First-principles data

Task: estimate the r2SCAN result for TaVIr6Al4 [I4/mmm] (+1.2% uniaxial strain along [001]).
Answer: lowest optical phonon at the zone centre (negative if imaginary) 86.09 cm⁻¹

Task: estimate the HSE06 result for orthorhombic Sc₃GaInN₅ [Imm2].
Answer: calculated band gap 2.14 eV

Task: estimate the r2SCAN result for BaPbBO3Br [P3] (-1.2% biaxial strain in the (0001) plane).
Answer: volume 22.9 Å³/atom

Q: What does PBEsol+D3(BJ) give for trigonal CaGaPO [P3m1]?
A: The formation energy is -1.67 eV/atom.

Q: What does HSE06 give for trigonal Cs₃Bi₂Br₉ [P3̄m1] (+3% (0001) biaxial strain, out-of-plane dimension fixed)?
A: The calculated band gap is 3.38 eV.
Experimentally, unstrained Cs3Bi2Br9 (trigonal layered perovskite derivative, P-3m1) has an optical gap of 2.6 eV (powder, UV-vis diffuse reflectance).

Task: estimate the r2SCAN result for tetragonal Sc₂ZrAlC [P4/mmm].
Answer: resistivity from phonons at 300 K (in the basal plane) 28.08 μΩ cm, resistivity from phonons at 300 K (along c) 20.13 μΩ cm, electron-phonon coupling constant λ 0.207 and electrons' mean free path at 300 K 8.858 nm

Task: estimate the LAK result for tetragonal VTa₅Pt₂ [P4̄m2].
Answer: formation energy -0.48 eV/atom

Q: What does PET-OMAD-S (machine-learned potential) give for tetragonal Hf₄PtPd [P4/mmm]?
A: The lowest optical phonon at the zone centre (negative if imaginary) is 62.00 cm⁻¹.